Computed values

HfTiNb2Si4 [Pm] by PET-OMat-S (machine-learned potential) → lowest optical phonon at the zone centre (negative if imaginary) 137.7 cm⁻¹
silver by optB86b-vdW (remark: doubtful) → density of states within about 0.2 eV of the Fermi level 0.267 states/eV per atom
Co<sub>3</sub>Cu<sub>3</sub>Cd<sub>2</sub>N<sub>2</sub> [#115], under biaxial strain of +2.4% in the (001) plane, other dimensions fixed by PBEsol → density of states within about 0.2 eV of the Fermi level 0.449 states/eV per atom, spin polarisation near the Fermi level -30.12 %, largest spin moment on one atom 0.931 μB, energy relative to the unstrained cell 16.63 meV/atom, mean in-plane stress, positive in tension 9.100 GPa
TaNb<sub>2</sub>BiO<sub>10</sub> [#38] by PET-OMat-S+D3(BJ) (machine-learned potential) → volume 18.1 Å³/atom
cesium silver indium chloride double perovskite [#225] by PBEsol → lowest optical phonon at the zone centre (negative if imaginary) 35.80 cm⁻¹, birefringence (extraordinary less ordinary index) 0.000
Cd2SeTe [P-6m2], at 4.5 GPa by r2SCAN → density of states within about 0.2 eV of the Fermi level 0.098 states/eV per atom
tantalum diselenide, 2D slab by PBEsol → work function 4.69 eV
silica [#56], -0.8% biaxial strain parallel to (100) by PBEsol → energy relative to the unstrained cell 1.124 meV/atom, mean in-plane stress, positive in tension -1.536 GPa
Ta<sub>2</sub>VN<sub>3</sub> [#187] by PBEsol → volume 9.9 Å³/atom
MnFe2Ni9 [Cmmm] by PBEsol → magnetic moment 1.20 μB/atom
Hg<sub>4</sub>Sb [#166], P = 3 GPa by PBE+D3(BJ) → density of states within about 0.2 eV of the Fermi level 0.362 states/eV per atom
SrCaCu<sub>2</sub>Bi<sub>4</sub> [#99] by LDA → calculated band gap 0.00 eV
WC-type chromium monocarbide [#187], -1% biaxial strain parallel to (0001) by PBEsol → lattice constant a 2.645 Å, lattice constant c 2.615 Å, density 6.705 g/cm³, mean distance to the nearest neighbour 2.011 Å, shortest distance from Cr to its first shell of neighbours 2.011 Å, longest distance from Cr to its first shell of neighbours 2.011 Å
SnReSe<sub>2</sub>Te<sub>2</sub> [#6] by PBEsol → density of states within about 0.2 eV of the Fermi level 0.468 states/eV per atom
B20 nickel monosilicide [#198] by PBEsol → volume 11.1 Å³/atom [measured: NiSi (Pnma): volume 12.10 Å³/atom (diffraction)]
AlGa<sub>3</sub>N<sub>4</sub> [#215], in the Sc<sub>3</sub>AlN<sub>4</sub> lattice by LDA → birefringence (extraordinary less ordinary index) 0.000